Within GFN1-xTB (tight binding), trigonal Bi5AsSe3Te3 (#156) ((0001) biaxial strain, ε = +2%) is found to have a volume per atom of 27.8 Å³ per atom.

Within rigid-ion Morse (force field), orthorhombic ZnSiO3 (#44) ((010) biaxial strain, ε = +2%) is found to have a volume per atom of 9.3 Å³ per atom. As measured, unstrained ZnSiO3 (C2/c) has a volume of 11.05 Å³/atom (diffraction).

cubic K2PdAgF6 (#225) was studied in vdW-DF-cx, where its volume per atom equals 15.9 Å³ per atom.

Within EAM (force field), alpha-Mg (initial structure: hcp) is found to have a volume per atom of 22.8 Å³ per atom. As measured, Mg (P63/mmc) has a volume of 23.79 Å³/atom (diffraction).

hexagonal YNbInC (#186) was studied in DFT (PBE), where its volume per atom equals 18.8 Å³ per atom.

Within PBE+D3(BJ), tetragonal MgHgI4 (#115) is found to have a volume per atom of 39.9 Å³ per atom.

Within vdW-DF-cx, TiSi2 (Fm-3m) is found to have a volume per atom of 17.6 Å³ per atom. Experiment gives TiSi2 (Fddd) a volume of 14.14 Å³/atom (diffraction).

orthorhombic HfSn3O8 (#47) ((010) biaxial strain, ε = +4.5%) was studied in PET-OMat-S (machine-learned potential), where its volume per atom equals 13.6 Å³ per atom.

Mo ((001) biaxial strain, ε = -0.75%) was studied in EAM (force field), where its volume per atom equals 15.5 Å³ per atom. In the lab, unstrained Mo (Im-3m) shows a volume of 15.58 Å³/atom (diffraction).

Within SevenNet-0+D3(BJ) (machine-learned potential), monoclinic Ga3AlO6 (#8) (at p = 2 GPa) is found to have a volume per atom of 10.3 Å³ per atom.

Within vdW-DF-C09, monoclinic NiP2TiSe6 (#5) is found to have a volume per atom of 22.2 Å³ per atom.

orthorhombic Ni3Cu3Sb2 (#25) was studied in PET-OMat-S (machine-learned potential), where its volume per atom equals 13.7 Å³ per atom.

Within revTPSS, Pd (at p = 3 GPa) is found to have a volume per atom of 14.4 Å³ per atom. Measurements on Pd (Fm-3m) at ambient pressure find a volume of 14.75 Å³/atom (diffraction).

Within DFT (PBE), hexagonal HfSiC2 (#186) is found to have a volume per atom of 13.3 Å³ per atom.

hexagonal SnGe (#186) was studied in DFT (PBEsol), where its volume per atom equals 28.5 Å³ per atom.

Within rev-vdW-DF2, trigonal B2NSb (#156) (at p = 2 GPa) is found to have a volume per atom of 12.4 Å³ per atom.

Within PET-OMat-S+D3(BJ) (machine-learned potential), ZrSnS3Se (P3m1) (+0.75% uniaxial strain along [1-100]) is found to have a volume per atom of 22.9 Å³ per atom.

Within r2SCAN+D3(BJ), orthorhombic Al3B5N8 (#38) (at p = 2 GPa) is found to have a volume per atom of 10.3 Å³ per atom.

monoclinic WVO4 (#14) ((010) biaxial strain, ε = +1.6%) was studied in PET-OMat-S (machine-learned potential), where its volume per atom equals 11.7 Å³ per atom.

Within Stillinger-Weber (force field), hexagonal ZnS (#186) (at 12 GPa, starting from the wurtzite structure) is found to have a volume per atom of 18.2 Å³ per atom. In the lab, ZnS (P63mc) at ambient pressure shows a volume of 19.81 Å³/atom (diffraction).

Within DFT (PBE), tetragonal Pb5C2Ge3 (#119) is found to have a volume per atom of 28.1 Å³ per atom.

rock-salt NbN was studied in r2SCAN meta-GGA, where its volume per atom equals 11.0 Å³ per atom. Experiment gives it a volume of 10.52 Å³/atom (diffraction).

Within DFT-LDA, chalcopyrite ZnGeAs2 (#122) is found to have a volume per atom of 22.1 Å³ per atom. Measurements on it find a volume of 22.40 Å³/atom (diffraction).

cubic Si3As4 (#215) was studied in PET-OMat-S (machine-learned potential), where its volume per atom equals 22.1 Å³ per atom.